Calculated properties

Compound; Space group; Case; Functional; Result; observed
CoAl2; I4/mmm, tetragonal; -; PET-OMat-S (machine-learned potential); volume 12.9 Å³/atom; -
silver gallium telluride; I-42d, tetragonal; -; CAM-B3LYP; computed smallest direct gap 3.448 eV; band gap 1.32 eV
Zn2Ge; Fm-3m; -; WC; "density of states within about 0.2 eV of the Fermi level 0.217 states/eV per atom; mean Fermi velocity 10.32 10⁵ m/s"; -
ordered Ta2.75Nb0.25Cr; Pm-3m, cubic; +1% strain applied along the [111] axis; PET-OMat-S (machine-learned potential); "energy relative to the unstrained cell 0.394 meV/atom; uniaxial stress, positive in tension 0.735 GPa"; -
IrNi3Co6Al2; P3m1, trigonal; cell parameters taken from IrNi3Ag6Al2; HSE; computed band gap 0.00 eV; -
PbGe2Si5; Pmm2; at 8 GPa; HSE; computed smallest direct gap 0.551 eV; -
KNaBeGeI6; R3, rhombohedral; -; GGA-PBEsol; hole mass (harmonic mean over directions) 1.742 m_e; -
ScCoF6; R-3; on the lattice of TlCoF6; HSE; largest spin moment on one atom 3.346 μB; -
InGaS3; P6_1, hexagonal; -1.5% strain applied along the [0001] axis; HSE; mean transverse strain 0.463 %; -
iron digermanide; C2/m, monoclinic; -; HSEsol; computed band gap 0.00 eV; FeGe2 (I4/mcm): band gap 0 eV (metallic, no gap)
Pb4Se3Te; Cmmm; -; r²SCAN; energy relative to the Imm2 order -6.806 meV/atom; -
ordered MgS0.25Se0.5Te0.25; Ama2, orthorhombic; -; N12; "hole mass (harmonic mean over directions) 0.516 m_e; shear modulus (Hill average) 16.66 GPa; Young's modulus (Hill average) 44.65 GPa; highest zone-centre vibration of the computed cell 337.0 cm⁻¹; median energy of the optical transitions 5.955 eV; energy relative to the I-42m order 13.40 meV/atom"; -